Calculated properties

Task: estimate the DFT-r2SCAN result for Ga2NP in #156.
Answer: volume 15.6 Å³/atom

Q: What does DFT-PBEsol give for SnSi5C6 in #156 (at a pressure of 3 GPa)?
A: The volume is 11.0 Å³/atom.

Q: What does revPBE give for ordered LiCl0.75Br0.25 in #65 (uniaxially strained by -1% along [100])?
A: The volume is 19.0 Å³/atom.

Q: What does DFT (LDA) give for PbBi2ZrO6 in #146 (R3 ordering, 40% unlike pairs)?
A: The volume is 14.9 Å³/atom.

Task: estimate the DFT-PBE result for Co2HfSi2 in I4/mmm.
Answer: volume 13.4 Å³/atom

Q: What does DFT-PBEsol give for NbW3 in #65 ((001) biaxial strain, ε = -1.5%)?
A: The volume is 15.8 Å³/atom.

Q: What does DFT-r2SCAN give for rock-salt ZrN?
A: The volume is 12.1 Å³/atom.
Experiment gives it a volume of 11.99 Å³/atom (diffraction).

Q: What does DFT-PBEsol give for Mg2CdZnO4 in #156 (P3m1 ordering, 30% unlike pairs)?
A: The volume is 12.9 Å³/atom.

Q: What does SevenNet-0 (machine-learned potential) give for rock-salt VH?
A: The volume is 7.7 Å³/atom.

Task: estimate the optB88-vdW result for tetragonal SrHfO3 in #140.
Answer: volume 13.7 Å³/atom

Q: What does DFT-PBE give for Al7P2As5 in #160 ((0001) biaxial strain, ε = -0.5%)?
A: The volume is 22.6 Å³/atom.

Task: estimate the DFT (LDA) result for HfZr in P-6m2 (-1% biaxial strain in the (0001) plane).
Answer: volume 21.0 Å³/atom

Task: estimate the DFT-r2SCAN result for KNaH4N2 in Pm.
Answer: volume 12.1 Å³/atom

Q: What does DFT-PBEsol give for CdMg2CuO4 in #6?
A: The volume is 12.7 Å³/atom.

Task: estimate the vdW-DF-cx result for MgZn2O3 in #156.
Answer: volume 12.1 Å³/atom

Task: estimate the DFT (LDA) result for Ni2Ga3 in #164.
Answer: volume 13.1 Å³/atom
When it is measured, the volume is 13.89 Å³/atom (diffraction).

Task: estimate the DFT (LDA) result for C in #206.
Answer: volume 5.4 Å³/atom
In the lab, C (Fd-3m) shows a volume of 5.67 Å³/atom (313 K, diffraction).

Task: estimate the MACE-MPA-0 (machine-learned potential) result for ordered KCl0.5Br0.5 in #166.
Answer: volume 35.1 Å³/atom

Task: estimate the DFT-r2SCAN result for Rb6ClBr5 in #12 ((100) biaxial strain, ε = +0.5%).
Answer: volume 34.7 Å³/atom

Task: estimate the PET-OMAD-S (machine-learned potential) result for wurtzite ZnO ((11-20) biaxial strain, ε = +1.5%).
Answer: volume 12.0 Å³/atom
Measurements on unstrained ZnO (P63mc) find a volume of 11.90 Å³/atom (293 K, diffraction).

Task: estimate the PET-MAD-S 1.6+D3(BJ) (machine-learned potential) result for ordered Mg0.5Zn0.5O in #160 ((0001) biaxial strain, ε = -1.5%).
Answer: volume 11.5 Å³/atom

Q: What does DFT-PBE give for In6AlBN2P6 in Imm2 (+0.75% uniaxial strain along [010])?
A: The volume is 20.9 Å³/atom.

Q: What does DFT-PBEsol give for CdHgSnS4 in I-4?
A: The volume is 24.6 Å³/atom.

Q: What does RPBE give for GaPSe4 in #82?
A: The volume is 30.6 Å³/atom.

Task: estimate the DFT-PBEsol result for TaCd3 in #221 ((001) biaxial strain, ε = +0.5%).
Answer: volume 18.8 Å³/atom

Q: What does DFT-PBEsol give for Ce2SnPbO6 in #146 ((0001) biaxial strain, ε = +3%)?
A: The volume is 17.0 Å³/atom.

Q: What does rev-vdW-DF2 give for SbBN2 in Pmmn?
A: The volume is 11.7 Å³/atom.

Q: What does CHGNet 0.3.0 (machine-learned potential) give for PtPdGeSi in #11 ((100) biaxial strain, ε = +0.5%)?
A: The volume is 16.3 Å³/atom.

Q: What does DFT-PBE give for PtSi in #221 (at a pressure of 12 GPa)?
A: The volume is 13.8 Å³/atom.
Experiment gives PtSi (Pnma) at ambient pressure a volume of 14.95 Å³/atom (diffraction).

Task: estimate the DFT-PBEsol result for BiPSe4 in #63.
Answer: volume 28.8 Å³/atom

Q: What does PBE+D3(BJ) give for Mg2AsI in #160 ((0001) biaxial strain, ε = +1.5%)?
A: The volume is 31.3 Å³/atom.

Task: estimate the DFT-r2SCAN result for TaNb2CN2 in #44.
Answer: volume 11.0 Å³/atom